First-principles data

When SnSi2 [I4/mmm] is calculated with r²SCAN, the density of states within about 0.2 eV of the Fermi level is 0.452 states/eV per atom, the mean Fermi velocity is 12.55 10⁵ m/s and the energy relative to the Pm structure is 415.7 meV/atom. We ran OFR2 on Sc4SbTe4 [C2/m] (+2% [001] uniaxial strain) and found that its density of states within about 0.2 eV of the Fermi level is 0.345 states/eV per atom. When alpha-Pt2Si (uniaxial ε_[110] = +2%, ε⊥ = 0) is calculated with rSCAN, the density of states within about 0.2 eV of the Fermi level is 0.265 states/eV per atom and the mean Fermi velocity is 10.16 10⁵ m/s. We ran GGA-PBEsol on SrMgPd2Hg [I-4m2] (in the SrMgPd2Zn lattice) and found that its density of states within about 0.2 eV of the Fermi level is 0.360 states/eV per atom, its shear modulus (Hill average) is 20.70 GPa, its Young's modulus (Hill average) is 58.01 GPa, its elastic constant C11 is 114.2 GPa, its elastic constant C12 is 71.93 GPa and its elastic constant C13 is 101.8 GPa. We ran r²SCAN on Ti3Se2Te4 [P-6m2] and found that its density of states within about 0.2 eV of the Fermi level is 0.376 states/eV per atom. We ran MGGAC on Ba2ScBiN6 [P4/mmm] (+0.8% [110] uniaxial strain) and found that its density of states within about 0.2 eV of the Fermi level is 1.047 states/eV per atom. We ran r²SCAN on NbMoCu3Al3 [Pmm2] and found that its density of states within about 0.2 eV of the Fermi level is 0.528 states/eV per atom. We ran DFT-LDA on BaPbBi2 [Cmcm] and found that its density of states within about 0.2 eV of the Fermi level is 0.414 states/eV per atom. When ZrNiGe4 [P4/mmm] (-2% biaxial strain in the (001) plane) is calculated with AM05, the density of states within about 0.2 eV of the Fermi level is 0.410 states/eV per atom. We ran rMS-RPBEl on FeCo7 [Fmmm] and found that its density of states within about 0.2 eV of the Fermi level is 0.609 states/eV per atom, its spin polarisation near the Fermi level is -54.24 % and its largest spin moment on one atom is 2.748 μB. We ran GGA-PBEsol on B2 RuAl and found that its density of states within about 0.2 eV of the Fermi level is 0.774 states/eV per atom, its mean Fermi velocity is 5.698 10⁵ m/s, its shear modulus (Hill average) is 116.5 GPa, its Young's modulus (Hill average) is 297.3 GPa, its elastic constant C11 is 342.9 GPa and its elastic constant C12 is 159.9 GPa. When it is measured, the shear modulus is 106 GPa (polycrystal, experimental column of Table 8) and the Young's modulus is 271 GPa (polycrystal, experimental column of Table 8). When PdTe5 [C2/m] is calculated with WC, the density of states within about 0.2 eV of the Fermi level is 0.189 states/eV per atom. We ran r²SCAN on La4AsPTe2 [Pmm2] (-2% biaxial strain in the (001) plane) and found that its density of states within about 0.2 eV of the Fermi level is 0.334 states/eV per atom, its energy relative to the unstrained cell is 9.617 meV/atom and its mean in-plane stress, positive in tension is -2.547 GPa. We ran OFR2 on In2Sb2Se3Te3 [Imm2] and found that its density of states within about 0.2 eV of the Fermi level is 0.508 states/eV per atom. We ran PBEsol+SOC on UB2C [Pmma] and found that its density of states within about 0.2 eV of the Fermi level is 1.327 states/eV per atom. We ran SCAN on Ir2SnB2 [I4/mmm] and found that its density of states within about 0.2 eV of the Fermi level is 0.293 states/eV per atom.